SrCaTi2O6 (P4/mmm) by rigid-ion Morse (force field) → elastic constant C44 122.0 GPa, Poisson's ratio (Hill average) 0.259, longitudinal speed of sound in a polycrystal 8.220 km/s, transverse speed of sound in a polycrystal 4.688 km/s, elastic Debye temperature 682.7 K
GaInO3 (R3c), same cell size and shape as BiGaO3 by MACE-MPA-0 (machine-learned potential) → elastic constant C44 19.62 GPa, Poisson's ratio (Hill average) 0.313, longitudinal speed of sound in a polycrystal 4.367 km/s, transverse speed of sound in a polycrystal 2.277 km/s, elastic Debye temperature 325.6 K
Ba8As4OH2 (I4/mmm) by MACE-MPA-0 (machine-learned potential) → elastic constant C44 12.03 GPa, Poisson's ratio (Hill average) 0.293, longitudinal speed of sound in a polycrystal 3.383 km/s, transverse speed of sound in a polycrystal 1.829 km/s, elastic Debye temperature 191.7 K
HgFe3C (Pm-3m) by PBE → elastic constant C44 46.75 GPa, largest spin moment on one atom 2.206 μB
VAlGe2 (R3m) by PET-MAD-S 1.6 (machine-learned potential) → elastic constant C44 13.02 GPa, Poisson's ratio (Hill average) 0.423, longitudinal speed of sound in a polycrystal 4.011 km/s, transverse speed of sound in a polycrystal 1.461 km/s, elastic Debye temperature 185.9 K
PbLiP (P4_2/mmc) by PET-MAD-S 1.6 (machine-learned potential) → elastic constant C44 1.61 GPa
NbRuPb2O6 (P4/mmm) by SevenNet-l3i5 (machine-learned potential) → elastic constant C44 48.47 GPa, Poisson's ratio (Hill average) 0.329, longitudinal speed of sound in a polycrystal 5.312 km/s, transverse speed of sound in a polycrystal 2.684 km/s, elastic Debye temperature 377.2 K
cubic VBaO3 by LDA → elastic constant C44 143.4 GPa, Poisson's ratio (Hill average) 0.242, longitudinal speed of sound in a polycrystal 7.510 km/s, transverse speed of sound in a polycrystal 4.382 km/s, elastic Debye temperature 640.0 K
Ni3Co4Mn (P-4m2) by SevenNet-l3i5 (machine-learned potential) → elastic constant C44 132.9 GPa, Poisson's ratio (Hill average) 0.268, longitudinal speed of sound in a polycrystal 5.675 km/s, transverse speed of sound in a polycrystal 3.194 km/s, elastic Debye temperature 474.4 K
ZnMgAsI (P3m1) by SevenNet-0 (machine-learned potential) → elastic constant C44 5.37 GPa, Poisson's ratio (Hill average) 0.389, longitudinal speed of sound in a polycrystal 3.141 km/s, transverse speed of sound in a polycrystal 1.338 km/s, elastic Debye temperature 142.7 K
ZrPCl (P3m1) by PET-OMat-S+D3(BJ) (machine-learned potential) → elastic constant C44 10.16 GPa, Poisson's ratio (Hill average) 0.239
Mg2Ca3 (P4/mbm) by PBE → elastic constant C44 18.77 GPa, Poisson's ratio (Hill average) 0.327, longitudinal speed of sound in a polycrystal 4.624 km/s, transverse speed of sound in a polycrystal 2.344 km/s, elastic Debye temperature 239.6 K
LiGaS2 (lithium gallium sulfide) (P3m1) by MACE-MPA-0 (machine-learned potential) → elastic constant C44 19.10 GPa, Poisson's ratio (Hill average) 0.291, longitudinal speed of sound in a polycrystal 5.101 km/s, transverse speed of sound in a polycrystal 2.768 km/s, elastic Debye temperature 334.8 K
ordered Cd0.5Hg0.5Se (P-4m2) by LDA → elastic constant C44 23.23 GPa, Poisson's ratio (Hill average) 0.377, longitudinal speed of sound in a polycrystal 3.329 km/s, transverse speed of sound in a polycrystal 1.478 km/s, elastic Debye temperature 164.5 K
Ag (elemental silver) (Fm-3m) by PBE → elastic constant C44 41.56 GPa, Poisson's ratio (Hill average) 0.363, longitudinal speed of sound in a polycrystal 3.564 km/s, transverse speed of sound in a polycrystal 1.655 km/s, elastic Debye temperature 212.4 K [measured: C44 45.5 GPa (single crystal, 298 K), Poisson's ratio 0.37 (polycrystal, 295 K), longitudinal speed of sound 3.6 km/s (approximate), transverse speed of sound 1.59 km/s (polycrystal, 293 K), Debye temperature 226 K (fcc, calorimetric, low-temperature limit)]
NiPtTi2Ge2 (P-4m2) by SevenNet-l3i5+D3(BJ) (machine-learned potential) → elastic constant C44 56.65 GPa, Poisson's ratio (Hill average) 0.368, longitudinal speed of sound in a polycrystal 5.239 km/s, transverse speed of sound in a polycrystal 2.395 km/s, elastic Debye temperature 319.6 K